Relaxed structures from a DFT study of Mn on Ga's site in Ga2O3 (R-3c)

They can include metastable forms, forms that only their symmetry keeps from distorting, and reference structures, such as a clean host or a free molecule. Many lattices were held, and may come from another functional.

A supercell with the defect (31 Ga, 1 Mn and 48 O atoms, charge +1, net moment 3 μB), relaxed in r2SCAN:
80
Lattice="-4.9964 -8.6539 0 -9.9927 0 0 -4.9964 -2.8846 -8.9768" pbc="T T T"
Ga -14.988 -8.653 -8.684
Ga -10 -8.665 -8.679
Ga -12.496 -4.314 -8.68
Ga -7.48 -4.327 -8.679
O -13.986 -10.105 -7.863
O -16.745 -8.792 -7.863
O -11.74 -8.789 -7.856
O -14.233 -7.058 -7.864
O -9.243 -7.09 -7.854
O -11.513 -5.758 -7.857
O -6.501 -5.772 -7.857
O -9.221 -4.456 -7.854
O -11.736 -2.741 -7.855
O -9.073 -10.159 -7.811
O -14.252 -4.369 -7.809
O -6.649 -2.776 -7.811
Ga -12.486 -7.204 -7.031
Ga -7.503 -7.21 -7.031
Ga -9.989 -2.891 -7.031
Mn -4.995 -2.885 -6.906
Ga -17.468 -10.088 -6.445
Ga -12.505 -10.083 -6.444
Ga -14.992 -5.789 -6.444
Ga -9.992 -5.769 -6.438
O -10.738 -10.253 -5.629
O -15.74 -10.228 -5.616
O -13.252 -8.52 -5.615
O -8.254 -8.534 -5.618
O -15.975 -7.216 -5.614
O -10.975 -7.215 -5.614
O -13.254 -5.896 -5.618
O -8.247 -5.899 -5.615
O -10.755 -4.196 -5.615
O -5.736 -4.174 -5.629
O -13.504 -2.881 -5.628
O -8.469 -2.881 -5.617
Ga -14.989 -8.654 -4.776
Ga -9.979 -8.641 -4.778
Ga -12.486 -4.345 -4.777
Ga -7.512 -4.322 -4.778
Ga -12.492 -7.219 -4.194
Ga -7.487 -7.208 -4.194
Ga -9.998 -2.879 -4.195
Ga -4.996 -2.884 -4.112
O -11.497 -8.665 -3.387
O -6.511 -8.653 -3.364
O -14.229 -7.34 -3.363
O -9.225 -7.342 -3.364
O -11.741 -5.644 -3.363
O -6.733 -5.622 -3.386
O -9.012 -4.317 -3.364
O -4.015 -4.337 -3.365
O -11.746 -3.017 -3.385
O -6.744 -3.007 -3.364
O -9.236 -1.31 -3.363
O -4.228 -1.307 -3.364
Ga -9.992 -5.769 -2.549
Ga -5.007 -5.778 -2.536
Ga -7.497 -1.428 -2.536
Ga -2.484 -1.446 -2.536
Ga -14.988 -8.653 -1.944
Ga -9.978 -8.657 -1.941
Ga -12.501 -4.338 -1.94
Ga -7.499 -4.312 -1.94
O -13.244 -8.779 -1.121
O -8.233 -8.784 -1.1
O -10.736 -7.086 -1.126
O -5.761 -7.083 -1.121
O -13.482 -5.787 -1.098
O -8.482 -5.755 -1.125
O -10.759 -4.47 -1.126
O -5.756 -4.458 -1.126
O -3.255 -2.759 -1.126
O -8.264 -2.739 -1.101
O -10.972 -1.447 -1.12
O -5.977 -1.44 -1.125
Ga -12.468 -7.22 -0.314
Ga -7.499 -7.188 -0.314
Ga -10.012 -2.901 -0.315
Ga -4.996 -2.885 -0.293

A supercell with the defect (63 Ga, 1 Mn and 96 O atoms, charge +1, net moment 3 μB), relaxed in r2SCAN:
160
Lattice="9.9927 -5.7693 -4.4884 0 11.5386 -4.4884 9.9927 5.7693 4.4884" pbc="T T T"
O 10.728 4.287 -7.809
O 8.341 5.874 -7.809
O 10.91 7.148 -7.809
Mn 9.993 5.769 -6.905
Ga 9.991 2.864 -6.446
Ga 7.477 7.224 -6.446
Ga 12.51 7.22 -6.446
O 11.729 0.129 -5.612
O 9.011 1.44 -5.611
O 6.747 2.763 -5.616
O 11.723 2.759 -5.614
O 9.253 4.48 -5.63
O 14.219 4.461 -5.616
O 6.521 5.776 -5.614
O 11.479 5.773 -5.63
O 4.24 7.086 -5.612
O 9.246 7.055 -5.63
O 14.233 7.083 -5.611
O 6.735 8.784 -5.611
O 11.734 8.773 -5.614
O 9.012 10.084 -5.616
O 14.009 10.093 -5.612
Ga 9.99 -0.009 -4.782
Ga 7.478 4.334 -4.774
Ga 12.493 4.309 -4.774
Ga 4.99 8.661 -4.782
Ga 10.007 8.665 -4.774
Ga 14.998 8.656 -4.782
Ga 9.986 -2.899 -4.193
Ga 7.498 1.444 -4.196
Ga 12.489 1.434 -4.19
Ga 4.99 5.776 -4.19
Ga 14.987 5.771 -4.196
Ga 2.489 10.11 -4.193
Ga 7.495 10.093 -4.195
Ga 12.5 10.099 -4.19
Ga 17.504 10.097 -4.193
Ga 9.993 5.769 -4.112
O 8.245 -3.025 -3.367
O 13.225 -3.026 -3.374
O 10.747 -1.33 -3.365
O 8.479 -0.002 -3.368
O 13.474 -0.003 -3.364
O 5.759 1.315 -3.371
O 10.751 1.304 -3.365
O 15.747 1.309 -3.358
O 3.254 3.016 -3.358
O 8.262 3.027 -3.384
O 13.243 3.012 -3.365
O 5.98 4.334 -3.365
O 10.974 4.318 -3.37
O 15.968 4.329 -3.371
O 3.254 5.641 -3.363
O 8.246 5.645 -3.37
O 13.233 5.641 -3.384
O 5.747 7.346 -3.365
O 10.759 7.345 -3.37
O 15.748 7.343 -3.368
O 0.76 7.368 -3.374
O 8.484 8.639 -3.384
O 3.468 8.666 -3.365
O 13.481 8.658 -3.365
O 18.483 8.653 -3.367
O 5.752 9.966 -3.368
O 10.756 9.963 -3.365
O 15.764 9.972 -3.365
O 3.25 11.68 -3.367
O 8.252 11.664 -3.371
O 13.251 11.67 -3.364
O 10.978 12.982 -3.358
O 15.994 12.966 -3.374
Ga 7.494 -1.439 -2.542
Ga 12.488 -1.439 -2.538
Ga 5 2.886 -2.542
Ga 9.992 2.871 -2.531
Ga 14.987 2.887 -2.542
Ga 2.503 7.212 -2.538
Ga 7.484 7.22 -2.531
Ga 12.504 7.217 -2.531
Ga 17.485 7.209 -2.542
Ga 5 11.538 -2.542
Ga 9.992 11.535 -2.542
Ga 14.988 11.534 -2.538
Ga 5.003 -0.002 -1.955
Ga 17.486 4.334 -1.954
Ga 7.489 12.976 -1.954
Ga 9.992 -0.007 -1.948
Ga 14.995 -0.001 -1.941
Ga 2.495 4.322 -1.942
Ga 7.493 4.327 -1.938
Ga 12.491 4.326 -1.938
Ga 4.991 8.658 -1.948
Ga 9.994 8.655 -1.938
Ga 14.995 8.657 -1.948
Ga 12.489 12.986 -1.942
O 4.009 -1.436 -1.121
O 1.74 -0.124 -1.117
O 6.741 -0.133 -1.125
O 11.733 -0.136 -1.119
O 16.746 -0.127 -1.1
O 4.251 1.572 -1.126
O 9.236 1.569 -1.125
O 14.235 1.572 -1.115
O 19.223 1.569 -1.117
O 1.51 2.869 -1.1
O 6.515 2.885 -1.124
O 11.508 2.882 -1.119
O 16.498 2.896 -1.126
O 4.237 4.194 -1.115
O 9.238 4.198 -1.126
O 14.23 4.199 -1.124
O 19.224 4.19 -1.121
O 6.735 5.901 -1.119
O 11.731 5.901 -1.126
O 16.73 5.904 -1.125
O 4.009 7.215 -1.119
O 9.01 7.209 -1.125
O 14.008 7.214 -1.125
O 6.734 8.525 -1.125
O 11.736 8.525 -1.119
O 9.234 10.223 -1.124
O 14.237 10.229 -1.119
O 6.507 11.537 -1.125
O 11.507 11.542 -1.114
O 9.228 12.84 -1.126
O 6.745 14.554 -1.122
O 11.722 14.566 -1.1
O 9.015 15.863 -1.117
Ga 2.523 1.435 -0.318
Ga 7.495 1.44 -0.297
Ga 12.491 1.439 -0.291
Ga 17.482 1.467 -0.318
Ga 4.993 5.771 -0.291
Ga 9.993 5.769 -0.288
Ga 14.991 5.771 -0.298
Ga 7.493 10.097 -0.297
Ga 12.494 10.098 -0.291
Ga 9.974 14.406 -0.318
Ga 4.996 2.888 0.296
Ga 9.996 2.884 0.299
Ga 14.987 2.883 0.296
Ga 7.493 7.209 0.299
Ga 12.49 7.214 0.298
Ga 9.996 11.538 0.296
O 5.976 1.444 1.12
O 8.256 2.751 1.121
O 13.25 2.754 1.131
O 5.754 4.456 1.131
O 10.753 4.457 1.127
O 15.747 4.453 1.12
O 8.477 5.767 1.127
O 13.475 5.773 1.121
O 10.749 7.083 1.127
O 8.248 8.783 1.121
O 10.976 10.097 1.131
O 8.256 11.41 1.12
Ga 7.497 4.32 1.947
Ga 12.496 4.333 1.947
Ga 9.986 8.655 1.947
Ga 9.993 5.769 2.544

A supercell with the defect (31 Ga, 1 Mn and 48 O atoms, charge +1, net moment 3 μB), relaxed in HSE06:
80
Lattice="-4.9859 -8.6358 0 -9.9717 0 0 -4.9859 -2.8786 -8.9693" pbc="T T T"
Ga -14.957 -8.635 -8.672
Ga -9.979 -8.649 -8.665
Ga -12.472 -4.304 -8.665
Ga -7.463 -4.317 -8.665
O -13.959 -10.084 -7.855
O -16.709 -8.772 -7.855
O -14.202 -7.045 -7.856
O -9.058 -10.141 -7.799
O -11.715 -8.768 -7.849
O -9.223 -7.078 -7.847
O -6.489 -5.761 -7.85
O -11.492 -5.745 -7.849
O -14.222 -4.355 -7.797
O -9.2 -4.445 -7.846
O -6.631 -2.773 -7.799
O -11.709 -2.738 -7.849
Ga -12.459 -7.189 -7.028
Ga -7.487 -7.194 -7.028
Ga -9.968 -2.886 -7.028
Mn -4.985 -2.879 -6.891
Ga -17.431 -10.066 -6.436
Ga -12.481 -10.063 -6.435
Ga -14.959 -5.779 -6.435
Ga -9.971 -5.757 -6.427
O -15.709 -10.205 -5.609
O -10.715 -10.233 -5.626
O -13.225 -8.505 -5.608
O -8.237 -8.518 -5.611
O -15.938 -7.2 -5.608
O -10.949 -7.201 -5.608
O -13.227 -5.883 -5.611
O -8.231 -5.883 -5.609
O -10.735 -4.19 -5.61
O -5.724 -4.164 -5.627
O -13.477 -2.875 -5.626
O -8.45 -2.875 -5.611
Ga -14.957 -8.636 -4.774
Ga -9.957 -8.622 -4.776
Ga -12.459 -4.338 -4.775
Ga -7.498 -4.313 -4.776
Ga -12.466 -7.205 -4.186
Ga -7.47 -7.193 -4.186
Ga -9.978 -2.873 -4.186
Ga -4.985 -2.878 -4.093
O -11.474 -8.647 -3.383
O -6.499 -8.635 -3.359
O -14.199 -7.323 -3.358
O -9.203 -7.325 -3.36
O -11.715 -5.635 -3.359
O -6.718 -5.612 -3.383
O -8.996 -4.307 -3.36
O -4.009 -4.329 -3.36
O -11.721 -3.009 -3.382
O -6.729 -2.998 -3.359
O -9.216 -1.309 -3.359
O -4.217 -1.307 -3.359
Ga -9.971 -5.757 -2.551
Ga -4.998 -5.767 -2.535
Ga -7.482 -1.424 -2.535
Ga -2.477 -1.444 -2.535
Ga -14.957 -8.636 -1.936
Ga -9.956 -8.64 -1.932
Ga -12.475 -4.33 -1.932
Ga -7.483 -4.303 -1.932
O -13.218 -8.76 -1.119
O -8.215 -8.763 -1.096
O -10.714 -7.074 -1.124
O -5.751 -7.071 -1.119
O -13.452 -5.777 -1.094
O -8.462 -5.742 -1.124
O -10.738 -4.46 -1.124
O -5.746 -4.447 -1.125
O -3.249 -2.757 -1.124
O -8.249 -2.735 -1.096
O -10.947 -1.445 -1.118
O -5.962 -1.437 -1.123
Ga -12.44 -7.206 -0.318
Ga -7.483 -7.172 -0.318
Ga -9.992 -2.896 -0.319
Ga -4.986 -2.879 -0.295

A supercell with the defect (31 Ga, 1 Mn and 48 O atoms, charge +1, net moment 3 μB), relaxed in PBEsol:
80
Lattice="-5.0039 -8.667 0 -10.0078 0 0 -5.0039 -2.889 -8.9679" pbc="T T T"
Ga -15.011 -8.666 -8.666
Ga -10.015 -8.682 -8.659
Ga -12.518 -4.32 -8.66
Ga -7.489 -4.331 -8.659
O -14.004 -10.12 -7.854
O -16.772 -8.808 -7.854
O -14.256 -7.065 -7.855
O -9.091 -10.184 -7.8
O -11.759 -8.803 -7.846
O -9.26 -7.1 -7.845
O -11.529 -5.766 -7.848
O -6.508 -5.782 -7.848
O -9.234 -4.464 -7.844
O -14.279 -4.369 -7.797
O -6.649 -2.778 -7.799
O -11.755 -2.743 -7.846
Ga -12.505 -7.214 -7.03
Ga -7.515 -7.222 -7.031
Ga -10.003 -2.896 -7.031
Mn -5.003 -2.89 -6.899
Ga -17.495 -10.107 -6.428
Ga -12.521 -10.098 -6.428
Ga -15.016 -5.796 -6.428
Ga -10.007 -5.778 -6.421
O -10.753 -10.273 -5.622
O -15.761 -10.247 -5.609
O -13.271 -8.531 -5.608
O -8.266 -8.547 -5.613
O -16.001 -7.227 -5.606
O -10.994 -7.226 -5.606
O -13.274 -5.907 -5.612
O -8.258 -5.91 -5.608
O -10.771 -4.202 -5.609
O -5.743 -4.177 -5.623
O -13.528 -2.885 -5.621
O -8.483 -2.885 -5.612
Ga -15.011 -8.668 -4.777
Ga -9.994 -8.656 -4.781
Ga -12.506 -4.351 -4.78
Ga -7.522 -4.328 -4.781
Ga -12.511 -7.23 -4.18
Ga -7.498 -7.219 -4.18
Ga -10.014 -2.883 -4.181
Ga -5.004 -2.888 -4.099
O -11.512 -8.679 -3.382
O -6.519 -8.666 -3.359
O -14.252 -7.352 -3.357
O -9.239 -7.355 -3.359
O -11.761 -5.651 -3.358
O -6.745 -5.628 -3.381
O -9.023 -4.323 -3.36
O -4.019 -4.344 -3.36
O -11.765 -3.023 -3.38
O -6.755 -3.013 -3.358
O -9.252 -1.31 -3.358
O -4.235 -1.308 -3.358
Ga -10.008 -5.778 -2.555
Ga -5.015 -5.787 -2.54
Ga -7.509 -1.43 -2.539
Ga -2.488 -1.45 -2.54
Ga -15.011 -8.667 -1.931
Ga -9.993 -8.672 -1.929
Ga -12.52 -4.345 -1.928
Ga -7.509 -4.319 -1.929
O -13.263 -8.795 -1.118
O -8.243 -8.8 -1.096
O -10.751 -7.096 -1.124
O -5.77 -7.094 -1.119
O -13.505 -5.797 -1.094
O -8.497 -5.763 -1.123
O -10.774 -4.481 -1.124
O -5.763 -4.468 -1.123
O -3.259 -2.763 -1.122
O -8.277 -2.741 -1.097
O -10.99 -1.45 -1.117
O -5.989 -1.442 -1.121
Ga -12.486 -7.231 -0.321
Ga -7.511 -7.198 -0.322
Ga -10.028 -2.907 -0.323
Ga -5.004 -2.89 -0.3
